Calculated properties

When NaSnP in R3m is calculated with DD-r2SCANH with spin-orbit coupling, the calculated band gap Eg is 1.2 eV. Experimentally, NaSnP (P63mc) has a band gap of 0.95 eV (powder, diffuse reflectance). When Na3SrPd in Cmcm is calculated with r2SCAN+rVV10, the net magnetization is 0.0 μB per atom. When SrTiSiO₅ in C2/c is calculated with r2SCAN meta-GGA, the density is 4.15 g/cm3, the energy above the lowest-energy combination of other phases is 4 meV per atom and the energy of cohesion is 6.47 eV atom⁻¹. We ran r2SCAN meta-GGA on YBiF₆ in Amm2 and found that its net magnetization is 0.0 μB per atom. When In₇Ta₄F₂₄ in P-1 is calculated with r2SCAN meta-GGA, the density is 5.34 g/cm3, the energy above the lowest-energy combination of other phases is 38 meV per atom, the energy of cohesion is 4.82 eV atom⁻¹ and the DOS at EF is 0.05 per eV per atom. When YScTeSe in R3m is calculated with PBEsol with the coupling to phonons, the γ is 5.82 mJ/(mol K²). When CaHg₅TlF in P4/nmm is calculated with r2SCAN+rVV10, the ΔEf is -0.9 eV atom⁻¹. When sodium metatantalate in R3m is calculated with r2SCAN meta-GGA, the net magnetization is 0.0 μB per atom. When Al(SeH)Se in Pm is calculated with r2SCAN+D4, the net magnetization is 0.0 μB per atom. When TaNb in Cmmm is calculated with r2SCAN meta-GGA, the calculated band gap Eg is 0.0 eV. We ran PBEsol, for the best-conducting or the mean polarisation on Hf₃InC in Pm-3m (wavelength: 633, thickness: 10) and found that its Epl of the lowest plasmon mode (best-conducting or average polarization) is 16.59 eV. We ran r2SCAN meta-GGA on HoAg₂In in Fm-3m and found that its density is 9.95 g/cm3, its energy above the lowest-energy combination of other phases is -33 meV per atom and its DOS at EF is 0.33 per eV per atom.